With DFT-r2SCAN, we obtain for K3NaTeSeO8 (P3m1) a conduction-band effective mass of 0.66 m0.
With DFT-PBEsol, we obtain for an Al-on-Ge substitution in GeSi2O6 (C2) (substituted fraction x = 1/4) a calculated largest spacing between adjacent energy levels near the Fermi level of 4.416 eV and a calculated electronic gap between occupied and empty levels of 0.000 eV.
Calculations on Hf6CN5 (C2/m) with PET-OMat-S (machine-learned potential) yield an average volume per atom of 11.8 A^3/atom.
With DFT-PBEsol, we obtain for TiAu2 (I4/mmm) a net magnetic moment μ of 0.10 μ_B/atom.
Calculations on the (100) surface of CoGa3 (P42/mnm) (6.3 Å film) with DFT (LDA) yield an electron work function of 4.41 eV.
With DFT (LDA), we obtain for a neutral Se vacancy (site 2 of 3) in In3GaSe3S (P3m1) (32-atom cell, from the pure elements) (remark: doubtful: it includes the strain energy of another functional's geometry) a formation energy E_f of 3.13 eV.
Calculations on the Al2PSb (11-20) surface (P3m1) (d_slab = 8.2 Å) with HSEsol yield an electron affinity of 3.73 eV.
Calculations on AuCuSnBi (P3m1) with PET-OMat-S (machine-learned potential) yield an E_form of -0.04 eV/atom.
Experiment gives bulk K2SiF6 (Fm-3m) an optical gap of 9.6 eV (powder, 7.3 K, exciton peak in synchrotron VUV luminescence excitation spectrum). Calculations on the cubic K2SiF6 (110) surface (Fm-3m) (d_slab = 8.6 Å) with DFT (LDA) yield a calculated Eg of 6.52 eV.
With HSE06@PBE, we obtain for the SiGe (10-10) surface (R-3m) (4.6 Å film with H-terminated surfaces) an electron affinity of 2.74 eV.
In experiments on Al2Cu (I4/mcm), the formation enthalpy is -40.2 kJ/mol, or -0.139 eV/atom (θ). Calculations on θ-Al2Cu (I4/mcm) with PET-OMAD-S (machine-learned potential) yield an E_form of -0.17 eV/atom.
Calculations on a neutral B interstitial defect in Be2YNbSi2 (P-3m1) (+2% biaxial strain in the (0001) plane of the ordered structure, 24-atom supercell) with DFT-r2SCAN yield an average DOS within approximately ±0.4 eV of the Fermi level of 0.247 states/eV per atom.